First-principles data

Formula  Space group  System  Functional  Result  lab value
Ca5Pb4Al  P4/mmm  -  M06-SX  DOS near E_F (about ±0.2 eV) 0.264 states/eV per atom  -
Mg3Pt2Cd2  R-3m  -  HSE06  DOS near E_F (about ±0.2 eV) 0.307 states/eV per atom  -
Fe3CoNi4  P4/mmm  -  PBEsol  DOS near E_F (about ±0.2 eV) 0.755 states/eV per atom; near-E_F spin polarization -46.49 %; largest on-site spin moment 2.531 μ_B  -
LuCoAl2  Cmcm  -  r²SCAN-L  DOS near E_F (about ±0.2 eV) 0.651 states/eV per atom  -
Zr2Ir2SnAl  P-6m2  -  HSE06  DOS near E_F (about ±0.2 eV) 0.427 states/eV per atom  -
Au5Al  P4/mmm  biaxially strained by +1.6% in the (001) plane, cell otherwise fixed  r²SCAN+D3(BJ)  DOS near E_F (about ±0.2 eV) 0.283 states/eV per atom  -
β-MnO2  P42/mnm  +1.5% biaxial strain in the (001) plane  PBEsol  DOS near E_F (about ±0.2 eV) 0.257 states/eV per atom; largest on-site spin moment 2.140 μ_B; strain energy 5.489 meV/atom; average in-plane stress (tensile positive) 6.371 GPa  unstrained MnO2 (rutile, P42/mnm): ordered moment 2.34 μB (for Mn, neutron scattering)
Nb2NiSb  P21/m  -  LDA  DOS near E_F (about ±0.2 eV) 0.794 states/eV per atom  -